Calculated properties

Ga₄Se₃S (P6₃mc, #186) (+1.2% biaxial strain in the (0001) plane) was studied in r2SCAN+D3(BJ), where its relative change in the (0001) interplanar spacing equals -0.698 %. SrPdSb (P6₃/mmc, #194) was studied in hybrid DFT (HSE06) (remark: doubtful: it includes the strain energy of another functional's geometry), where its ΔH_f equals -1.05 eV/atom. Zn2TiSnO6 (R3) (on the lattice of Zn2HfSnO6) was studied in SevenNet-0+D3(BJ) (machine-learned potential), where its lowest ω_opt(Γ) (< 0 if imaginary) equals 83.11 cm^-1. TiRhCu (C2/c, #15) (+1.5% biaxial strain in the (010) plane) was studied in hybrid DFT (HSE06), where its lowest ω_opt(Γ) (< 0 if imaginary) equals 57.17 cm^-1. RbSnInBr₄Cl₂ (C2, #5) was studied in optPBE-vdW, where its maximum phonon frequency at Γ (simulation cell) equals 219.4 cm^-1. Within r2SCAN+rVV10, ZrCdCu (P6̄m2, #187) is found to have a calculated band gap E_g of 0.00 eV. Within DFT (PBEsol), La₂S₂Te (Immm, #71) is found to have a volume of 34.8 Å³/atom. Within HISS, MgZn₃S₂Se₂ (Pm, #6) is found to have a volume of 21.9 Å³/atom. Within hybrid DFT (HSE06), NbCo₃Al₂ (P4/mmm, #123) (at 5 GPa) (remark: without LO-TO splitting) is found to have a highest optical phonon frequency at Γ of 411 cm^-1. Within r2SCAN+SOC, GaAl₂BAs₄ (R3m, #160) is found to have a m_e* of 0.10 m_e. germanium(IV) oxide (Ima2, #46) (-2% uniaxial strain along [100]) was studied in DFT (PBEsol), where its volume equals 19.4 Å³/atom. Measurements on unstrained GeO2 (P42/mnm) find a volume of 9.26 Å³/atom (diffraction). Within hybrid DFT (HSE06), KMgCuS2 (P2/c) (at 1.5 GPa) is found to have a calculated band gap E_g of 3.60 eV.